Calculated properties

DFT-LDA run on RbIF2 (C2/m) finished: atomic volume = 23 Å^3/atom
HSE run on sodium gold sulfide Na3AuS2 (R-3c) finished: calculated smallest direct gap = 3.98 eV
anisotropic Eliashberg theory in PBEsol run on ScAg2Al intermetallic (Fm-3m) finished: anisotropic Eliashberg Tc = 0.0 K
DFT-LDA run on LuTa3C3N (P4/nmm) finished: magnetic moment per atom = 0.0 μ_B/atom
r²SCAN run on magnesium rhodium hydride MgRhH (I4/mmm) finished: density = 6.46 g/cm^3, cohesive energy (E_coh) = 3.63 eV/atom, density of states at the Fermi level = 0.212 per eV per atom
PBEsol, quasi-harmonic to first order run on titanium molybdenum phosphide TiMoP (P-62m) finished: αL (directional mean, 300 K, PBEsol) = 7.0 10⁻⁶/K, average linear thermal expansion coefficient from 300 to 1000 K calculated with PBEsol = 7.8 10⁻⁶/K, mode-averaged Grüneisen parameter at 300 K calculated with the PBEsol functional = 1.78
r²SCAN run on Li2CuSn2 intermetallic (I4_1/amd) finished: atomic volume = 19 Å^3/atom
HSE run on Ba3TiS5 (Pnma) finished: calculated smallest direct gap = 2.73 eV
r2SCAN+rVV10 run on bismuth protactinium oxide BiPaO4 (R-3m) finished: atomic volume = 14 Å^3/atom
r²SCAN run on IrAsSe (Pmn2_1) finished: magnetic moment per atom = 0.0 μ_B/atom
r2SCAN+rVV10 run on lead oxide PbO (C2/c) finished: pressure dependence of the mean index of refraction d⟨n⟩/dP = 55.46 10⁻³ per GPa, maximum stress-optic constant C = 57.5 per TPa, maximum acousto-optical figure of merit n⁶p²/(ρv³) for longitudinal sound waves = 241.69 10⁻¹⁵ s³/kg, max. Brillouin FOM (n⁷p²/ρv) = 1603.5 10⁻⁹ m² s/kg
r2SCAN's bands fitted to HSE06's (with spin-orbit coupling) run on Pb2TiGeO6 (I4mm), temperature: 300, bands: hse06, carriers: holes, doping: 19 finished: HSE06+SOC band gap of the bands used = 3.23 eV
r²SCAN run on cerium silicide CeSi (Pnma) (remark: the magnetic order is undecided) finished: largest local moment = 1.05 μB, saturation magnetic polarisation Js = 0.00 T, unsigned degree of spin polarisation at EF = 0.0 %, energy of the lowest non-ferromagnetic order relative to the ferromagnetic state = -0.4 meV per magnetic atom; vs measured: saturation moment per atom 0.875 μB (orthorhombic FeB-type, single crystal)
HSE run on BiSbO3 (F-43m) finished: calculated smallest direct gap = 3.88 eV
RPBE run on MgTiO(PO4)F (P2_12_12_1), compare: mixture finished: V_RPBE = 11.66 Å^3/atom, energy of formation E_f at the RPBE level = -2.580 eV/atom
G0W0 with spin-orbit coupling run on CdMoTeO6 (P-42_1m) finished: calculated band-gap energy = 5.0 eV; vs measured: band gap 3.59 eV (tetragonal)
r2SCANh run on potassium nickel sulfide K2NiS2 (Ibam) finished: atomic volume = 26 Å^3/atom
GGA-PBEsol run on inverse perovskite La3SnN finished: ρ(300 K) for 8 nm × 8 nm wire = 52.0 μΩ cm
r²SCAN run on LiClF2 (C2/c) finished: ε∞ (r2SCAN) = 2.49
r²SCAN run on B2 TiFe finished: electron-phonon resistivity at 300 K = 7 μΩ cm; vs measured: resistivity 16.7 μΩ cm (CsCl type, 298 K, residual resistivity ratio 8)
linear response in PBEsol run on SiB4P3 (P-43m) finished: electron-phonon coupling constant λ = 0.51
r2SCAN, for one domain at 0 K run on BaSnGe3O9 (P-6c2) finished: abs(d33) = 0.0 pC/N
Boltzmann equation in PET-MAD, on a structure that the potential relaxed and DFT didn't run on Ba2Mg2WSb2O12 (P312), temperature: 300 finished: coherence (tunnelling) conductivity normalised to total κL at 300 K (BTE, MLIP force constants) = 11 %, Γ_4ph/Γ_total of heat-carrying modes (300 K, BTE, ML potential) = 5 %, MFP below which phonons contribute 50% of κ_lat at 300 K (ML potential, BTE) = 9.1 nm
r2SCAN with spin-orbit coupling run on Sr2GaSn (Amm2) finished: average spin splitting at the Fermi level (r2SCAN) = 13 meV